Calculated properties

- Cd2SnO4 [Pbam], (010) surface, 14.9 Å film: LDA valence band maximum below the vacuum level 6.2 eV
- BaSnF6 (barium hexafluorostannate) [R-3, no. 148], (11-20)-oriented surface, t_film = 3.8 Å: PBE valence band maximum below the vacuum level 9.0 eV
- rutile vanadium(IV) oxide [P4_2/mnm, no. 136]: PBE V/N 10 Å³/atom; vs observed: volume = 9.77 Å³/atom (diffraction)
- B1 hafnium(III) nitride, carbon at the nitrogen position, 1/16 substitution: PET-OMat-S (machine-learned potential) substitution energy E_sub 1.2 eV